Ba2TiRuO6 (Amm2, #38)
functional: MACE-MPA-0 (machine-learned potential)
Hill-averaged shear modulus GH: 63.08 GPa
modulus of elasticity (Hill average): 163.6 GPa
VRH Poisson's ratio: 0.296
longitudinal acoustic velocity (polycrystalline average): 5.821 km s⁻¹
isotropic aggregate VS: 3.131 km s⁻¹
Debye temperature from elastic wave velocities: 438.1 K

SnSi5 (P-3m1, #164)
functional: PBE
density of states N(E) averaged over approximately EF ± 0.4 eV: 0.093 states/eV per atom

PbZnSeTe (R3m, #160)
functional: PBE
remark: without LO-TO splitting
highest Γ-point phonon frequency: 185 cm-1

Cu4SiCS6 (C2)
functional: PBE
remark: doubtful
electron effective mass m*: 0.96 m₀

HfTaMoC3 (P-3m1, #164), ordered P-3m1 structure with 33% unlike-atom pairs
functional: r2SCAN
theoretical density: 12.09 g/cm3
average distance from each atom to its closest neighbor: 2.229 Å
lattice parameter a: 3.169 Å
c lattice constant: 15.52 Å

Sn2GeSi (Pmm2, #25), (001) plane strained biaxially by -0.5%
functional: LDA
V/N: 26.7 Å3/atom

CrI3, freestanding sheet, +1.5% equibiaxial in-plane strain
functional: PBEsol
largest local magnetic moment (spin contribution): 2.937 μB
strain energy: 2.186 meV atom⁻¹
average in-plane stress σ2D (+ tensile, − compressive): 0.483 N/m

ScIn2GaN4 (P3m1), -1.2% biaxial strain in the (0001) plane
functional: PBE
electron effective mass m*: 0.15 m₀

Ni3Sn2Bi2 (Cm, #8), uniaxially strained by +2% along [100], zero transverse strain
functional: optB86b-vdW
density of states N(E) averaged over approximately EF ± 0.2 eV: 0.538 states/eV per atom

AlGaZnO4 (R3m), +1.5% uniaxial strain along [11-20]
functional: PET-OMat-S (machine-learned potential)
V/N: 10.7 Å3/atom

MgHg2N2 (P-3m1, #164)
functional: PBE
lattice parameter a: 3.434 Å
c lattice constant: 7.192 Å
theoretical density: 10.25 g/cm3
average distance from each atom to its closest neighbor: 2.323 Å
closest interatomic contact involving mercury: 2.384 Å

Tl3CeF6 (Fm-3m, #225), at p = 0.5 GPa
functional: PBEsol
magnetization M: 0.08 μB per atom

B2 ScRu (Pm-3m), +2% biaxial strain in the (111) plane
functional: LDA
V/N: 15.8 Å3/atom
observed: unstrained ScRu (Pm-3m): volume 16.43 Å³/atom (diffraction)

Ta2Ag (I4/mcm)
functional: PBE
V/N: 18.3 Å3/atom

Cs2CdSnBr5Cl (Amm2), at 6 GPa
functional: HSE06@PBE
calculated energy band gap: 0.62 eV

trigonal Te (P3121), -0.75% uniaxial strain along [11-20]
functional: PBE+D3(BJ)
strain energy: 0.196 meV atom⁻¹
σ (uniaxial, tension positive): -0.264 GPa

AgInTe2 (R3m, #160)
functional: LDA
V/N: 26.1 Å3/atom
observed: AgInTe2 (I-42d): volume 33.02 Å³/atom (diffraction)

NiGe (P213, #198)
functional: PBEsol
V/N: 12.8 Å3/atom
observed: NiGe (Pnma): volume 13.40 Å³/atom (diffraction)

VS (Cmcm)
functional: PET-OMat-S (machine-learned potential)
V/N: 13.3 Å3/atom
observed: VS (P63/mmc): volume 14.21 Å³/atom (diffraction)

Ru5Cu2Al3 (P2/m)
functional: PET-OMat-S (machine-learned potential)
incompressibility: 199 GPa

TiNbTe4 (P-6m2, #187), at p = 4 GPa
functional: rev-vdW-DF2
V/N: 24.9 Å3/atom

Ga2AlAs3 (P3m1, #156), ε_[11-20] = +1%, uniaxial
functional: PBEsol
strain energy: 0.728 meV atom⁻¹
σ (uniaxial, tension positive): 1.058 GPa

CdHgSSe (R3m, #160), ε_[0001] = -0.5%, uniaxial
functional: HSE06
calculated energy band gap: 0.46 eV

GaAlAsSb (P3m1), -1.6% biaxial strain in the (0001) plane
functional: PET-OMat-S (machine-learned potential)
remark: without LO-TO splitting
highest Γ-point phonon frequency: 327 cm-1

Mn2PCl (P3m1), no spin
functional: TPSS
calculated energy band gap: 0.00 eV

GaBP2 (R3m, #160), (0001) plane strained biaxially by -3%
functional: PBEsol
lowest optical phonon frequency at Γ (imaginary shown as negative): 119.5 cm-1

CeTi2Ge2Sb (P4mm, #99)
functional: PBE
magnetization M: 0.16 μB per atom

VPtNi (Imm2, #44)
functional: RPBE
formation enthalpy: -0.42 eV per atom

KSbS2 (C2/c, #15)
functional: HSE06@PBE
calculated minimum direct energy gap: 2.325 eV
observed: band gap 1.67 eV (polycrystal, 300 K, database entry flagged as not calculated)

Mg2SnGeO6 (R3)
functional: revPBE+D3(BJ)
incompressibility: 151 GPa

CuW3 (Fm-3m, #225)
functional: PW91
remark: doubtful
mean carrier speed at the Fermi energy: 2.474 10⁵ m/s

Na2TaNbO6 (R-3, #148)
functional: PBE
remark: doubtful: it includes the strain energy of another functional's geometry
formation enthalpy: -2.61 eV per atom